First-principles data

We ran optB86b-vdW on cubic perovskite barium ruthenate (space group Pm3̄m) (external pressure of 8 GPa) and found that its magnetic moment is 0.21 μ_B/atom. Measurements on BaRuO3 (3C cubic perovskite, Pm-3m) at ambient pressure find a saturation moment per atom of 0.16 μB.
When FeNi₃ (space group Cmmm) is calculated with PBE, the magnetic moment is 1.14 μ_B/atom. Experimentally, Fe0.25Ni0.75 (Pm-3m) has a saturation moment per atom of 1.22 μB (single crystal, 300 K, atomically ordered, volume magnetization).
We ran PBE+U on CaCo₂Ge₂O₈ (space group Cc) and found that its magnetic moment is 0.61 μ_B/atom.
When A15 CoV₃ (in the unit cell of V₃Rh) is calculated with LDA, the magnetic moment is 0.00 μ_B/atom.
When BrClTi (space group P4/nmm) is calculated with HSE06, the magnetic moment is 0.67 μ_B/atom.
We ran PBE on B₂CoFe (space group Pmn2₁) (-1% (010) biaxial strain) and found that its magnetic moment is 0.29 μ_B/atom.
When InNi₂ (space group P6₃/mmc) (in the unit cell of Cu₂In) is calculated with vdW-DF, the magnetic moment is 0.00 μ_B/atom.
We ran PBE+U on Gd₂Si₃Tl (space group Fddd) and found that its magnetic moment is 0.00 μ_B/atom.
We ran PBE on Ag₂Ir₃Ru₅ (space group Cmmm) and found that its magnetic moment is 0.16 μ_B/atom.
When Co₂FePt (space group Pmmm) is calculated with PBE, the magnetic moment is 1.57 μ_B/atom.
We ran PBE on MnPSbTi (space group P3m1) (external pressure of 2 GPa) and found that its magnetic moment is 0.69 μ_B/atom.
We ran optB86b-vdW on FeCoNi2 (space group Pmm2) (+1% uniaxial strain along [001], other dimensions held) and found that its magnetic moment is 1.36 μ_B/atom.
When RbCuScN2 (space group P-4m2) is calculated with HSE06, the magnetic moment is 0.20 μ_B/atom.
We ran PBE on In₂Mg₃Mn₃ (space group C2) and found that its magnetic moment is 0.00 μ_B/atom.
We ran LDA on MnO₃Sb (space group I4mm) and found that its magnetic moment is 0.00 μ_B/atom.
We ran LDA on Co₅Ni (space group P2/m) and found that its magnetic moment is 1.41 μ_B/atom.
When NiAs-type MnSe (space group P63/mmc) (+2% biaxial strain in the (0001) plane, other dimensions held) is calculated with PBE, the magnetic moment is 0.00 μ_B/atom.
When Sr2LaRuO6 (space group R-3) (+1.5% biaxial strain in the (11-20) plane) is calculated with vdW-DF, the magnetic moment is 0.30 μ_B/atom.
We ran revTPSS on Ir2NiCu3 (space group P-3m1) and found that its magnetic moment is 0.22 μ_B/atom.
We ran PBE on Y4Ni16B3C (space group P-6m2) and found that its magnetic moment is 0.00 μ_B/atom.
We ran WC on Cs3CoF6 (space group Fm-3m) (remark: not the ground state) and found that its magnetic moment is 0.40 μ_B/atom.
When HfVO4 (space group Cm) is calculated with PW91, the magnetic moment is 0.17 μ_B/atom.
When BiCuF₄ (space group Cmmm) is calculated with r2SCAN, the magnetic moment is 0.01 μ_B/atom.
When Na₂NiO₄Ti (space group P2/m) ((100) biaxial strain, ε_∥ = +1.5%, ε_⊥ = 0) is calculated with PBEsol+U, the magnetic moment is 0.25 μ_B/atom.